Computed values

| Crystal | Symmetry | System | Functional | Remark | Result | experimental value |
|---|---|---|---|---|---|---|
| CoTi<sub>2</sub> | I4/mmm | - | rev-vdW-DF2 | - | atomic volume 14 Å³ per atom | CoTi2 (Fd-3m): volume = 12.70 Å³/atom (diffraction) |
| MnNiPdO6 | P312 | - | HISS | - | computed energy gap 3.0 eV | - |
| GaAl3P2As2 | R3m | - | HSE06 | - | computed direct band gap 2.367 eV | - |
| BiPbAu | F-43m | constrained to the AuSnBi lattice | HSE06 | - | computed energy gap 0.0 eV | - |
| MoLaN<sub>3</sub> | Pmc2<sub>1</sub> | - | PBEsol | doubtful: it relaxed to a cell whose proportions differ from the given one's by over 8% | hole effective mass m<sub>h</sub>* harmonically averaged over directions 0.860 mₑ; maximum zone-centre vibrational frequency of the computational cell 913.2 1/cm | - |
| Be<sub>4</sub>ZnSe<sub>2</sub>Te<sub>3</sub> | I-4m2 | - | r2SCAN | - | softest optical mode frequency at q = 0 (negative if unstable) 56.48 1/cm | - |
| ordered Li<sub>3</sub>Sb<sub>0.5</sub>As<sub>0.5</sub> | P-3m1 | 2/2 superlattice | PET-OMAD-S (machine-learned potential) | - | atomic volume 18 Å³ per atom | - |
| SnGaZn<sub>4</sub>Y<sub>6</sub> | C2/m | - | PBEsol | - | atomic volume 23 Å³ per atom | - |
| rutile tin dioxide | P4<sub>2</sub>/mnm | under biaxial strain of -3.6% in the (100) plane | rigid-ion Morse (force field) | - | strain energy per atom 33.25 meV/atom; average in-plane normal stress (+ tensile, − compressive) -12.68 GPa | - |
| MgK<sub>2</sub>GeSe<sub>4</sub> | I-42m | under biaxial strain of +1.2% in the (110) plane | r2SCAN+D3(BJ) | - | computed energy gap 2.4 eV | - |
| Al<sub>3</sub>InP<sub>2</sub>Sb<sub>2</sub> | Amm2 | - | PET-MAD-S 1.6 (machine-learned potential) | - | atomic volume 26 Å³ per atom | - |
| PdRbKO<sub>2</sub> | C2/m | - | r2SCAN | - | ε(0) 9 | - |
| ceria (cerium dioxide) | - | uniaxial strain ε = -1.5% along [001] | M05 | - | computed direct band gap 4.557 eV | unstrained CeO2 (fluorite, Fm-3m): smallest direct gap = 3.37 eV (powder, diffuse reflectance) |
| vanadium monoxide | R-3m | - | HSE06 | - | atomic volume 9 Å³ per atom | VO (Fm-3m): volume = 8.57 Å³/atom (diffraction) |
| cristobalite-type BAsO4 | I-4 | -2.4% biaxial strain in the (110) plane | PBEsol | - | computed direct band gap 4.773 eV | - |
| Ca2HgF6 | Immm | - | r2SCAN | - | atomic volume 14 Å³ per atom | - |